When trigonal RbK2Br3 (P-3m1, trigonal) is calculated with r2SCAN meta-GGA, the V/N is 37.8 Å^3/atom.
We ran HISS on Ir2BiO6 (P-31m) (remark: not the ground state) and found that its V/N is 12.7 Å^3/atom.
We ran r2SCAN meta-GGA on trigonal BaSr4Ta4O15 (P3m1, trigonal) and found that its V/N is 13.7 Å^3/atom.
We ran HSE06 hybrid DFT on monoclinic Rb2HOBr (P2_1/m, monoclinic) and found that its V/N is 27.2 Å^3/atom.
We ran r2SCAN meta-GGA on tetragonal MgZr2ScRu2 (I4mm, tetragonal) and found that its V/N is 18.8 Å^3/atom.
When cubic Ba2LaRuS6 (Fm-3m, cubic) is calculated with DFT (PBEsol) (remark: not the ground state), the V/N is 25.2 Å^3/atom.
We ran r2SCAN meta-GGA on tetragonal BaPbNb2O6 (P4/mmm, tetragonal) and found that its V/N is 13.6 Å^3/atom.
When rhombohedral Ba3Sr3SnGeO2 (R-3m, rhombohedral) is calculated with vdW-DF2, the V/N is 31.5 Å^3/atom.
When CoRuCu16 (C2/m) is calculated with DFT (PBEsol), the V/N is 11.4 Å^3/atom.
When hexagonal GeI2 (germanium diiodide) (P6_3mc, hexagonal) is calculated with DFT-LDA, the V/N is 33.1 Å^3/atom. In the lab, GeI2 (P-6m2) shows a volume of 32.94 Å³/atom (diffraction).
When cubic Li2CdTl (F-43m, cubic) is calculated with DFT (PBEsol), the V/N is 19.0 Å^3/atom.
We ran r2SCAN meta-GGA on trigonal Y3Pd2Zn (P-3m1, trigonal) and found that its V/N is 21.8 Å^3/atom.
We ran r2SCAN+SOC on tetragonal BaSr2In3 (P4/mmm, tetragonal) and found that its V/N is 35.1 Å^3/atom.
We ran PET-OMAD-S (machine-learned potential) on monoclinic MgZn3S4 (Cm, monoclinic) and found that its V/N is 20.0 Å^3/atom.
We ran EAM (force field) on orthorhombic PdAu5Cu8 (Cmmm, orthorhombic) and found that its V/N is 14.1 Å^3/atom.
We ran r2SCAN meta-GGA on orthorhombic Pd8AgZn2 (Immm, orthorhombic) and found that its V/N is 15.2 Å^3/atom.
When monoclinic Ba6Sr5CaMg4 (C2/m, monoclinic) is calculated with DFT (PBEsol), the V/N is 45.8 Å^3/atom.
We ran DFT (PBEsol) on monoclinic LuScMnFe3C4 (C2, monoclinic) and found that its V/N is 10.4 Å^3/atom.
When SrPtO3 (R-3) is calculated with r2SCAN meta-GGA, the V/N is 14.1 Å^3/atom.
We ran SG4 on B5N4As (I-4m2) and found that its V/N is 7.1 Å^3/atom.
We ran DFT (PBEsol) on CsRbOsO4 (I-4) and found that its V/N is 26.3 Å^3/atom.
We ran DFT (PBEsol) on triclinic CoPt (P-1, triclinic) and found that its V/N is 12.9 Å^3/atom. In the lab, CoPt (P4/mmm) shows a volume of 13.34 Å³/atom (diffraction).
When orthorhombic BeSiAs2 (Pmn2_1, orthorhombic) is calculated with PBEsol0, the V/N is 18.5 Å^3/atom.
We ran PET-OMAD-S (machine-learned potential) on cubic AgInBi (F-43m, cubic) and found that its V/N is 26.0 Å^3/atom.
We ran PET-OMat-S (machine-learned potential) on NbPd2Al3 (P4/mmm) and found that its V/N is 15.3 Å^3/atom.
When monoclinic Cu2NiSiO5 (C2/m, monoclinic) is calculated with DFT (PBEsol) (remark: doubtful), the V/N is 11.1 Å^3/atom.
When BaAsF (C2/m) is calculated with DFT (PBEsol), the V/N is 23.8 Å^3/atom.
We ran rev-vdW-DF2 on triclinic Sb2SeTe2 (P-1, triclinic) and found that its V/N is 30.8 Å^3/atom. In experiments on Sb2SeTe2 (R-3m), the volume is 30.32 Å³/atom (302 K, diffraction).
We ran MACE-MPA-0 (machine-learned potential) on orthorhombic GaAl2B2N5 (Imm2, orthorhombic) and found that its V/N is 8.7 Å^3/atom.
When AgAuSn2 (Pnnm) is calculated with SevenNet-l3i5 (machine-learned potential), the V/N is 23.8 Å^3/atom.
When monoclinic Sn2BiSbTe5 (Cm, monoclinic) is calculated with r2SCAN meta-GGA, the V/N is 34.9 Å^3/atom.
We ran OFR2 on orthorhombic Ru2SnPb3 (Fmm2, orthorhombic) and found that its V/N is 20.9 Å^3/atom.